Calculated properties

With DFT (PBEsol), we obtain for Re2CoGa (space group Fm-3m) (same cell size and shape as Fe2CoGa) a net magnetization of 0.22 Bohr magnetons per atom.
Calculations on La2Lu2N3F3 (space group Pm) (-1% biaxial strain in the (001) plane) with DFT (PBEsol) yield an average volume per atom of 15.3 Å³ per atom.
Experiment gives unstrained Ca2ZnN2 (I4/mmm) a volume of 16.26 Å³/atom (diffraction). With DFT (PBE), we obtain for Ca2ZnN2 (space group I4/mmm) (+0.8% biaxial strain in the (001) plane) an average volume per atom of 16.5 Å³ per atom.
Calculations on MgFeO2 (space group R-3m) (+1% uniaxial deformation along [1-100]) with DFT (PBE) yield an average volume per atom of 9.8 Å³ per atom.
Calculations on wurtzite GaAs (space group P63mc) with PBE+D4 yield a frequency of the lowest Γ-point optical mode (negative values denote imaginary frequencies) of 55.04 cm^-1.
With DFT-LDA, we obtain for In2GaAlAs4 (space group R3m) (-2.25% uniaxial deformation along [0001]) a lattice parameter a of 4.149 angstrom, a c lattice constant of 39.55 angstrom, a density of 5.289 g/cc, a mean nearest-neighbor separation of 2.478 angstrom, a shortest Al nearest-neighbour distance of 2.423 angstrom and a maximum distance from Al to its first-shell neighbors of 2.491 angstrom.
With DFT (PBEsol), we obtain for LuBiGa2O6 (space group P-3m1) an E_form of -2.21 eV/atom.
In the lab, InAs (F-43m) shows a Poisson's ratio of 0.3, a microindentation hardness of 323 kgf/mm² (load 20 g, extrapolated to crack-free impressions, PMT-3 diamond pyramid), a longitudinal speed of sound of 4.2 km/s and a transverse speed of sound of 2.35 km/s. In the lab, InAs (zinc blende, F-43m) shows a Debye temperature of 247 K. With r2SCAN meta-GGA, we obtain for WZ InAs an elastic stiffness c44 of 23.19 GPa, a polycrystalline Poisson's ratio ν (Hill average) of 0.288, a Vickers hardness H_V from an empirical formula of 4.281 GPa, an isotropic aggregate V_P of 4.149 km s⁻¹, a transverse wave speed c_T in a polycrystalline solid of 2.265 km s⁻¹ and a θ_D^el of 246.2 K.
Calculations on MgSn5O6 (space group P4mm) (under biaxial strain of +3% in the (001) plane) with rev-vdW-DF2 yield a calculated band-gap energy of 1.03 eV.
Calculations on ZrNbNO3 (space group P21) with MACE-MPA-0 (machine-learned potential) yield an average volume per atom of 11.8 Å³ per atom.
With DFT-LDA, we obtain for Ti4S2Se3Te3 (space group P3m1) an average DOS within approximately ±0.4 eV of the Fermi level of 0.748 states/eV per atom.
Calculations on WMoSeTe2S (space group P3m1) (under biaxial strain of +1.5% in the (0001) plane) with GW (G0W0 from PBE) (remark: doubtful) yield a calculated band-gap energy of 0.69 eV.
In the lab, LaLuO3 (perovskite, Pnma) shows an optical gap of 5.6 eV. Calculations on LaLuO3 (space group P3m1) with DFT-LDA yield a calculated min. direct gap of 4.251 eV.
With LAK, we obtain for AlInO3 (space group R3c) (remark: doubtful: it includes the strain energy of another functional's geometry) an E_form of -2.60 eV/atom.
Calculations on TiSSe (space group P-3m1) with PBE+D3(BJ) yield a density of 4.589 g/cc, a mean nearest-neighbor separation of 2.476 angstrom, a lattice parameter a of 3.412 angstrom, a c lattice constant of 11.40 angstrom and a Ti-site bond length averaged over the 6 nearest neighbours of 2.476 angstrom.
Calculations on Sn2GeSiO8 (space group Cmm2) (under biaxial strain of +2% in the (001) plane) with HSE06@PBE yield a calculated band-gap energy of 2.79 eV.
With HSE06@PBE, we obtain for a two-dimensional crystal of ZrNI a conduction band minimum below the vacuum level of 3.82 eV.
With PBE+D3(BJ), we obtain for Au3Ag4In5 (space group P3m1) (under biaxial strain of +0.5% in the (0001) plane) an average DOS within approximately ±0.4 eV of the Fermi level of 0.345 states/eV per atom, a strain energy per atom of 0.374 meV atom⁻¹ and an average in-plane stress (σ_xx + σ_yy)/2 (tensile > 0) of 0.430 GPa.
With DFT (PBE), we obtain for RuCo5 (space group Amm2) (+1.5% biaxial strain in the (100) plane) an average DOS within approximately ±0.2 eV of the Fermi level of 1.105 states/eV per atom, a spin polarization near the Fermi level of -16.18 % and a highest spin magnetic moment among all atomic sites of 1.688 Bohr magnetons.
Calculations on GdAu2Sn4 (space group Pnma) with PBE+U yield a calculated k-mesh bandgap (can be wider than the actual bandgap, values under 0.1 eV given as 0) of 0.00 eV.
Calculations on Cd2GeSiO6 (space group R3) with HSE06@PBE yield a calculated min. direct gap of 3.441 eV.
Calculations on ZrTi3Ge4Si4 (space group C2) (+1% uniaxial strain along [001], other dimensions held) with DFT (PBE) yield an average DOS within approximately ±0.4 eV of the Fermi level of 0.381 states/eV per atom, a strain energy per atom of 1.612 meV atom⁻¹ and a stress along the uniaxial loading direction (positive for tension) of 3.044 GPa.
With DFT (PBEsol), we obtain for HfTiSi2 (space group P21/m) (under biaxial strain of +1% in the (100) plane) an average volume per atom of 16.0 Å³ per atom.
Calculations on MgSr2TeO6 (space group P4/mmm) (at 2 GPa) with HSE03 yield a calculated min. direct gap of 0.587 eV.
With r2SCAN meta-GGA, we obtain for La2LuAlO6 (space group P4/mmm) (remark: doubtful) a hole effective mass (harmonic mean over directions) of 0.882 mₑ.
With rev-vdW-DF2, we obtain for Pb2SSe (space group P4/nmm) an average volume per atom of 27.9 Å³ per atom.
With Stillinger-Weber (force field), we obtain for Hg2Zn3SeTe4 (space group Imm2) (under biaxial strain of -3% in the (001) plane) an average volume per atom of 28.5 Å³ per atom.
Calculations on Hf4N3 (space group I4/mmm) with r2SCAN meta-GGA yield a lattice parameter a of 4.515 angstrom, a c lattice constant of 9.088 angstrom, a density of 13.55 g/cc, a mean nearest-neighbor separation of 2.225 angstrom, a shortest Hf nearest-neighbour distance of 2.181 angstrom and a maximum distance from Hf to its first-shell neighbors of 2.272 angstrom.
Calculations on Y3GeN3O2 (space group Fmm2) with DFT (PBEsol) yield an average volume per atom of 12.3 Å³ per atom.
Calculations on Ga3AlSb2As2 (space group Pmm2) (under biaxial strain of +2% in the (100) plane) with r2SCAN meta-GGA yield a maximum distance from Al to its first-shell neighbors of 2.669 angstrom and a perpendicular strain ε_⊥ along the (100) normal of -0.977 %.
As measured, SrHg (Pm-3m) has a = 3.93 Å (CsCl type). Calculations on SrHg (space group Pm-3m) with DFT (PBE) yield a density of 7.402 g/cc, a mean nearest-neighbor separation of 3.476 angstrom, a lattice parameter a of 4.014 angstrom and a Hg-site bond length averaged over the 8 nearest neighbours of 3.476 angstrom.
Calculations on CuMnO2 (space group P-1) (at 5 GPa) with LDA+U (remark: doubtful) yield a hole effective mass (harmonic mean over directions) of 2.085 mₑ.